When Hf$_4$Ru intermetallic (space group I4/m, no. 87) is calculated with PET-MAD-S 1.6 (machine-learned potential), the volume per atom is 20.1 A^3/atom.
When Rh3Ag2Sb (space group P-3m1) (+2.4% biaxial strain in the (0001) plane) is calculated with HSE06, the volume per atom is 16.2 A^3/atom.
We ran LDA on Pb$_3$Zn$_3$Se$_5$Te (space group P3m1, no. 156) and found that its volume per atom is 29.0 A^3/atom.
We ran MS-B86bl on gamma′-tetrairon nitride and found that its volume per atom is 10.9 A^3/atom. As measured, Fe4N (P-43m) has a volume of 10.89 Å³/atom (diffraction).
We ran LDA on InAl5P4As2 (space group P3m1) and found that its volume per atom is 21.5 A^3/atom.
When Ca$_2$CuPt$_3$ intermetallic (space group R$\bar{3}$m, no. 166) is calculated with PBEsol, the volume per atom is 17.7 A^3/atom.
We ran r2SCAN+SOC on LaYRu$_2$Co$_2$B$_4$ (space group C222, no. 21) and found that its volume per atom is 13.9 A^3/atom.
When CuTi$_2$Sb$_3$ (copper titanium antimonide) (space group P$\bar{4}$m2, no. 115) is calculated with r²SCAN, the volume per atom is 19.7 A^3/atom. Measurements on it find a volume of 22.18 Å³/atom (diffraction).